We ran PBE+D3(BJ) on Br3Ru [P6_3/mcm, No. 193] ((0001) biaxial strain, ε = +2.4%) and found that its DOS within ~0.2 eV of E_F is 0.756 states/eV per atom, its energy difference ΔE with respect to the unstrained lattice is 2.065 meV atom⁻¹ and its direction-averaged in-plane stress σ_ip (positive for tension) is 0.639 GPa.

We ran GGA-PBEsol on a sheet of AgBiPCl (+2% biaxial strain in its plane) (remark: doubtful: the gap is so narrow that the bands may be inverted) and found that its effective mass of electrons is 0.17 m_0.

When blue gold (AuIn2) is calculated with GGA-PBEsol, the DOS within ~0.2 eV of E_F is 0.347 states/eV per atom and the Fermi-surface average of v_F is 11.42 10⁵ m/s.

When AlBaGaH2O3 [P-62c, No. 190] (using the BaAlGaO3F2 cell parameters) is calculated with PBE0@PBE, the calculated band gap E_g is 4.60 eV.

When DyHf2Zr [Pmm2, No. 25] is calculated with PET-OMat-S (machine-learned potential) (remark: without LO-TO splitting), the top zone-centre optical mode is 149 cm⁻¹.

When AsI3 [R-3, No. 148] (under uniaxial strain of +1% in the [1-100] direction) is calculated with PBE0@PBE, the calculated band gap E_g is 3.50 eV. Experiment gives unstrained AsI3 (R-3) a band gap of 2.54 eV (single crystal, linear extrapolation to 0 K).

When ordered Hf0.5Zr0.25Ti0.25O2 [Pmm2, No. 25] is calculated with GGA-PBE, the calculated minimum vertical band gap is 2.370 eV.

We ran GGA-PBEsol on AsMg2RbSe [I-4m2, No. 119] and found that its E_f is -0.70 eV per atom.

We ran GGA-PBEsol on wurtzite GaAs [P63mc] (+2% biaxial strain in the (10-10) plane) (remark: without LO-TO splitting) and found that its top zone-centre optical mode is 258 cm⁻¹. In the lab, GaAs (P63mc) shows a highest zone-centre phonon of 267 cm⁻¹ (nanostructure, Raman scattering at room temperature).

We ran PBE+D2 on VSi [F-43m] and found that its net spin moment is 0.32 Bohr magnetons per atom.

We ran vdW-DF-C09 on Ca2OS [P4/mmm, No. 123] and found that its hole effective mass (harmonic mean over directions) is 0.664 m_0, its Voigt–Reuss–Hill shear modulus is 54.69 GPa, its VRH-averaged elastic modulus E is 131.6 GPa, its elastic stiffness c11 is 146.9 GPa and its elastic stiffness c12 is 49.49 GPa.

We ran PET-OMat-S (machine-learned potential) on ZnHg3Se4 [P-43m] and found that its Voigt–Reuss–Hill shear modulus is 16.69 GPa, its VRH-averaged elastic modulus E is 44.55 GPa, its elastic stiffness c11 is 57.45 GPa, its elastic stiffness c12 is 38.54 GPa, its elastic stiffness c44 is 24.41 GPa and its Poisson's ratio (Hill) is 0.335.

When ordered AgGaSe1.5Te0.5 [P3m1, No. 156] is calculated with PBE+D3 (remark: doubtful), the DOS within ~0.2 eV of E_F is 0.220 states/eV per atom.

When a sheet of TaSnS2Se2 (+1.6% biaxial strain in its plane) is calculated with revPBE, the calculated band gap E_g is 0.00 eV.

When Bi2YLuO6 [P3m1] is calculated with GGA-PBEsol, the volumetric mass density is 9.226 g/cm³, the average distance from each atom to its closest neighbor is 2.286 Å, the lattice constant a is 3.695 Å, the c-axis lattice parameter is 11.84 Å and the mean Bi-site bond distance (CN = 7) is 2.459 Å.

We ran GGA-PBE on N2TaW [Imm2, No. 44] and found that its largest Ta–ligand distance in the first coordination shell is 2.223 Å.

We ran HSE06@PBE on O2Zr [P4_2/nmc, No. 137] (under uniaxial strain of -1% in the [110] direction) and found that its calculated minimum vertical band gap is 6.167 eV. Experiment gives O2Zr (tetragonal, P42/nmc) a smallest direct gap of 5.87 eV (film, nanostructure, 5 nm layers in Al2O3 nanolaminate, Al2O3 absorption subtracted, optical transmission and reflection).

When Ir4NbTi [F-43m, No. 216] (using the ZrTiIr4 cell parameters) is calculated with GGA-PBEsol, the calculated band gap E_g is 0.00 eV.

We ran r²SCAN on ZrWMo2N4 [P2/m] and found that its distance from molybdenum to the closest atom in its first coordination shell is 2.192 Å and its largest Mo–ligand distance in the first coordination shell is 2.229 Å.

When LiO6Pb2Re [Fm-3m, No. 225] is calculated with r²SCAN, the calculated minimum vertical band gap is 1.837 eV.

We ran PET-OMat-S (machine-learned potential) on BSiSnZr6 [P-62m, No. 189] and found that its B_0 is 117 GPa.

We ran optB88-vdW on a 2D sheet of O2PbSn (uniaxial strain ε_yy = +2%, y in-plane and ⊥ shortest lattice vector) and found that its effective mass of electrons is 0.50 m_0.

We ran HSE06@PBE on Al5InSb6 [P31m, No. 157] and found that its calculated minimum vertical band gap is 1.432 eV.

When C2CoMnO6 [R-3, No. 148] ((0001) in-plane biaxial strain of -2.25%, no out-of-plane cell relaxation) is calculated with GGA-PBE, the largest local spin magnetic moment μ_spin is 4.432 μ_B, the energy difference ΔE with respect to the unstrained lattice is 10.85 meV atom⁻¹ and the direction-averaged in-plane stress σ_ip (positive for tension) is -7.495 GPa.